DFT results

1. Sr2IrCoSi2 in P-4m2, no. 115: hybrid DFT (HSE06) heat of formation -0.6 eV per atom
2. NaNbO2 in P-6m2: MACE-MPA-0 (machine-learned potential) average volume per atom 12 Å3/atom [expt.: NaNbO2 (P63/mmc): volume = 11.01 Å³/atom (diffraction)]
3. Sr6In2O in Fm-3m: WC average volume per atom 33 Å3/atom
4. Cr2OSBr2 in Pmmn, no. 59, 1 GPa: r2SCAN+rVV10 net magnetization 1.0 μB/atom
5. Mg4RhPd2Ag in R-3m, no. 166, ε_biax = -1.5% in the (11-20) plane: DFT (r2SCAN) average volume per atom 16 Å3/atom
6. COTe in R3m, at 1 GPa: r2SCAN+D3(BJ) average volume per atom 24 Å3/atom
7. ScInS3 in Cmc21, no. 36: rev-vdW-DF2 average volume per atom 23 Å3/atom
8. FeNi3 in I4/mmm, no. 139, with the lattice vectors of FePd3: PBEsol+SOC DOS near E_F (about ±0.2 eV) 1.275 states/eV per atom, maximum spin magnetic moment on a single atom 3.084 μB, maximum magnitude of the site-projected orbital moment 0.077 μB [expt.: unstrained FeNi3 (phase not stated): ordered moment = 2.91 μB (for Fe)]